AlCoAc (C2/m); DFT-r2SCAN; V/N: 22.7 Å3/atom
Mo20FeSi42 (P2), compare: mixture; DFT (LDA); computed Kohn–Sham gap in the local-density approximation (LDA): 0.00 eV
Sb2F3 (R3); r2SCAN+rVV10; V/N: 22.9 Å3/atom
P<sub>15</sub>S<sub>2</sub> (P-1); r2SCAN+rVV10; volumetric mass density: 2.54 g/cm^3; E<sub>hull</sub> (compound itself excluded from the hull): 18 meV per atom; cohesive energy per atom: 3.52 eV atom⁻¹
CsSi<sub>3</sub>P<sub>2</sub> (C2/m); r2SCAN+rVV10; mean surface energy of the equilibrium morphology: 0.56 J/m^2; surface area fraction of the dominant form on the equilibrium crystal shape: 50 %; flatness of the crystal's equilibrium form: 2.25; elongation of the Wulff shape: 1.11; Wulff crystal sphericity: 0.80; ΔE<sub>f</sub> (5 nm particle): -0.217 eV atom⁻¹
Be<sub>2</sub>Y<sub>2</sub>CaP<sub>4</sub>ON<sub>10</sub> (P4bm); an estimate of Ce³⁺'s light (PBEsol ΔSCF and a learned potential's force constants); estimated Ce³⁺ Stokes shift: 0.23 eV; estimated spectral width of each of the two luminescence bands of trivalent cerium at room temperature: 213 meV
Al<sub>6</sub>Co<sub>3</sub>FeNa<sub>2</sub>Si<sub>2</sub> (P4mm); a learned potential, on a structure that the potential relaxed and DFT didn't; volume of the MLFF-optimized structure without DFT optimization: 15.12 Å3/atom; MLIP formation energy (MLIP-relaxed structure, no DFT relaxation): -0.285 eV atom⁻¹; MLIP energy above competing phases (MLIP-relaxed structure, no DFT relaxation): 101 meV per atom
CdLi<sub>2</sub>SiS<sub>4</sub> (Pmn2<sub>1</sub>), point defect P<sub>S</sub>; r2SCAN, against HSE06's band edges; depth of the donor charge transition level from the CBM: 2.49 eV; dopant acceptor level above the VBM: 2.05 eV; deepest defect energy level (above the VBM or below the CBM, whichever is closer): 1.82 eV